Sn2SSe2Te in P3m1
functional: GGA-PBEsol
near-Fermi-level density of states (DOS, window half-width ≈ 0.2 eV): 0.465 states/eV per atom

Li2SbNbO6 in R-3
functional: GW (G0W0 from PBE)
calculated direct gap E_g,dir: 4.931 eV

V3Al3N8 in R-3m, under biaxial strain of -3% in the (0001) plane
functional: GGA-PBE
strain along the (0001) plane normal: 2.571 %

Ti2ZrHfO8 in Pm, [001] axis strained uniaxially by +2%
functional: GGA-PBE
lattice parameter along the a axis: 6.155 Å
cell parameter along the b axis: 3.864 Å
length of lattice vector c: 9.569 Å
crystal density: 3.602 g/cm^3
mean NN distance: 1.900 Å
smallest first-neighbour distance of hafnium: 1.929 Å

ordered Si0.5Ge0.5 in P3m1
functional: GFN1-xTB (tight binding)
calculated band gap E_g: 0.32 eV
lab value: Si0.5Ge0.5 (alloy, amorphous): optical gap 1.43 eV (film, hydrogenated a-Si,Ge:H, about 50 at.% Ge, magnetron sputtered, Tauc plot)

Al5Ti3 in Pmmm, under biaxial strain of -1.5% in the (001) plane
functional: EAM (force field)
strain energy: 4.334 meV per atom
mean biaxial stress (tension positive): -2.894 GPa

Mo6SbSe8 in R-3
functional: GFN1-xTB (tight binding)
calculated band gap E_g: 0.00 eV

gamma-Si3N4 in Fd-3m
functional: HSE06@PBE
calculated direct gap E_g,dir: 4.688 eV
lab value: band gap 4.8 eV (cubic spinel, powder, soft X-ray absorption and emission spectroscopy)

ThB2C in R-3m
functional: MACE-MPA-0 (machine-learned potential)
volume: 12.5 Å³ per atom

ordered Hf0.5Ti0.5O2 in I-4m2, +2% biaxial strain in (001), no Poisson relaxation
functional: HSE
calculated band gap E_g: 3.65 eV
lab value: Hf0.5Ti0.5O2 (orthorhombic, Pbcn): optical gap 3.42 eV (film, annealed, indirect allowed transition, XPS Hf:Ti 0.38:0.62, optical absorption)

ordered CuCl0.5Br0.5 in P3m1, under biaxial strain of -0.8% in the (0001) plane
functional: GFN1-xTB (tight binding)
calculated direct gap E_g,dir: 1.821 eV

geversite (PtSb2)
functional: DFT-LDA
volume: 21.9 Å³ per atom
lab value: volume 22.28 Å³/atom (diffraction)

Hf2ScNaO6 in I-42m, at 16 GPa
functional: optB86b-vdW
calculated band gap E_g: 3.29 eV

Pb3NAs in Pnma
functional: PET-OMat-S (machine-learned potential)
remark: doubtful: it relaxed to a cell whose proportions differ from the given one's by over 8%
minimum optical phonon frequency ω_min at the Γ point (imaginary modes negative): -174.4 1/cm

NaCsClI in P4/mmm
functional: GGA-PBEsol
crystal density: 3.096 g/cm^3
mean NN distance: 3.241 Å
lattice parameter along the a axis: 5.131 Å
length of lattice vector c: 6.481 Å
average Cs-site bond length (6 nearest neighbors): 3.499 Å

zinc-blende CdSe in F-43m, under biaxial strain of -1% in the (001) plane
functional: r²SCAN+rVV10
conduction-band effective mass: 0.09 m0
lab value: CdSe (F-43m): electron mass 0.119 m_e (film, doped, 10.5 nm, 4.2 K, cyclotron resonance)

SrCsCl3 in Cm, [100] axis strained uniaxially by +1.5%
functional: optB88-vdW
remark: doubtful
hole conductivity effective mass (directional harmonic mean): 2.135 m0
strain energy: 0.590 meV per atom
axial stress under uniaxial loading (tensile positive): 0.356 GPa

Ge3Si3N8 in R3, +1.2% biaxial strain in the (10-10) plane
functional: GGA-PBE
volume: 10.8 Å³ per atom

InScY2N4 in C2/m, under biaxial strain of -1% in the (100) plane
functional: GGA-PBE
low-frequency dielectric constant: 50.3

ordered Hf0.2Zr0.8N in C2/m
functional: MACE-MPA-0 (machine-learned potential)
modulus of rigidity (Hill average): 128.6 GPa
Hill-averaged Young's modulus: 330.3 GPa
ν_H: 0.284
v_L (polycrystal): 7.124 km/s
isotropic aggregate V_S: 3.913 km/s
Debye temperature from elastic constants: 565.3 K

TlTaO4 in Cmc21, +1.6% biaxial strain in the (001) plane
functional: GGA-PBE
lattice parameter along the a axis: 3.814 Å
cell parameter along the b axis: 16.67 Å
length of lattice vector c: 5.527 Å
crystal density: 8.493 g/cm^3
mean NN distance: 2.055 Å
smallest first-neighbour distance of thallium: 2.307 Å

CoPtGeSi in Pmn2_1
functional: GGA-PBEsol
crystal density: 10.66 g/cm^3
mean NN distance: 2.373 Å
lattice parameter along the a axis: 3.467 Å
cell parameter along the b axis: 5.354 Å
length of lattice vector c: 5.952 Å
average Co-site bond length (10 nearest neighbors): 2.594 Å

2H-GaSb
functional: GGA-PBEsol
volume: 28.5 Å³ per atom

ThIr5 in P6/mmm
functional: optB86b-vdW
calculated band gap E_g: 0.00 eV
lab value: band gap 0 eV (D2_d, a metal, no gap)